DFT results

| Formula | Symmetry | Case | Theory | Result | experiment |
|---|---|---|---|---|---|
| SrZrO3 | R3m | - | DFT-PBE | volume 14.6 Å³/atom | SrZrO3 (Pnma): volume 13.79 Å³/atom (diffraction) |
| Sn₂VSe₆ | - | 2D form, ε_biax = +3% in plane | DFT-PBE | magnetic moment 0.09 μB/atom | - |